DFT results

MoPd3 (space group Pmmn) by optPBE-vdW → V/N 15 Å3/atom
Mg6IrRh2Cu3 (space group C2/m, no. 12), external pressure of 6 GPa by r2SCAN meta-GGA → V/N 14 Å3/atom
Sn3SSe2Te3 (space group P3m1) by rev-vdW-DF2 → V/N 28 Å3/atom
Li5Br4F (space group R-3m, no. 166) by DFT (PBEsol) → V/N 17 Å3/atom
Ti4SnGeAs2Te4 (space group I-42m), at 3 GPa by BEEF-vdW → V/N 20 Å3/atom
Hf2ZnN (space group P63/mmc, no. 194), external pressure of 4.5 GPa by DFT-LDA → V/N 14 Å3/atom
Sr2Pd2Ag (space group Immm, no. 71) by HSE06 hybrid DFT → V/N 25 Å3/atom
ScInOSe2 (space group P4/nmm, no. 129) by r2SCAN meta-GGA → V/N 21 Å3/atom
KCoTe2 (space group R3m, no. 160) by r2SCAN+rVV10 → V/N 26 Å3/atom
YSc4GaN6 (space group P-3m1) by PET-OMAD-S (machine-learned potential) → V/N 11 Å3/atom
Ba2V3O9 (space group P21, no. 4), under biaxial strain of +0.5% in the (001) plane by DFT (PBEsol) → V/N 15 Å3/atom; vs expt.: unstrained Ba2V3O9 (P21): volume = 14.70 Å³/atom (diffraction)
RuCuAl4 (space group R-3m, no. 166) by optB86b-vdW → V/N 16 Å3/atom
ZnVF6 (space group P312, no. 149) by r2SCAN meta-GGA → V/N 12 Å3/atom
Ga5AlSb6 (space group C222, no. 21) by PET-OMat-S (machine-learned potential) → V/N 30 Å3/atom
LaGa2Cu3O6 (space group C2/m, no. 12) by r2SCAN meta-GGA → V/N 13 Å3/atom
In2Ga3AlP6 (space group Pmm2, no. 25) by GFN1-xTB (tight binding) → V/N 23 Å3/atom
CoC2N2S2 (space group C2/m), at 2 GPa by rVV10 (remark: doubtful) → V/N 14 Å3/atom; vs expt.: CoC2N2S2 (C2/m) at ambient pressure: volume = 16.55 Å³/atom (2 K, diffraction)
InAl2Ga4P4Sb3 (space group Cm, no. 8) by HSE06 hybrid DFT → V/N 24 Å3/atom
ordered Ge0.625Si0.375 (space group P-43m, no. 215) by DFT (PBEsol) → V/N 22 Å3/atom
Ca3Cd2Sb4 (space group C2/m, no. 12) by GAM → V/N 29 Å3/atom
Ti2CN (space group Pnnm) by r2SCAN+SOC → V/N 10 Å3/atom
gamma'-MoC (space group P63/mmc) by HISS → V/N 10 Å3/atom
AgAl (space group Pmma, no. 51) by EAM (force field) → V/N 17 Å3/atom; vs expt.: AgAl (R-3m): volume = 17.18 Å³/atom (diffraction)
BaCdAu2Ga (space group I-4m2, no. 119) by AM05 → V/N 24 Å3/atom
Ni2As (space group P4/nmm) by DFT (PBEsol) → V/N 12 Å3/atom
LiSrAs (space group P4/nmm) by DFT (PBEsol) → V/N 23 Å3/atom; vs expt.: LiSrAs (Pnma): volume = 23.13 Å³/atom (295 K, diffraction)
Ca2HfZrN4 (space group P2/m) by r2SCAN meta-GGA → V/N 13 Å3/atom
LiLuNiSn (space group F-43m, no. 216) by DFT (PBEsol) → V/N 16 Å3/atom
Mo2PtRh (space group P4/mmm, no. 123) by PET-MAD-S 1.6 (machine-learned potential) → V/N 15 Å3/atom
bcc niobium by GFN1-xTB (tight binding) → V/N 19 Å3/atom; vs expt.: volume = 18.56 Å³/atom (diffraction)
La6As3PSe2 (space group C2, no. 5) by SevenNet-0 (machine-learned potential) → V/N 29 Å3/atom
ordered Ta2Al0.5Ga0.5 (space group I422, no. 97) by PET-MAD-S 1.6 (machine-learned potential) → V/N 17 Å3/atom